First-principles data

We ran r2SCAN on Mg3B2 (space group P63/mmc) and found that its ρ is 2.16 g/cm³, its signed distance to the hull of all other phases (positive above) is 18 meV per atom, its E_coh is 3.59 eV atom⁻¹ and its electronic density of states at the Fermi level N(EF) is 0.21 per eV per atom.
When tetragonal YPO4 is calculated with HSE06, the computed energy band gap is 7.83 eV. Experimentally, it has an optical gap of 8.55 eV (powder, 7 K, exciton peak in VUV luminescence excitation spectrum).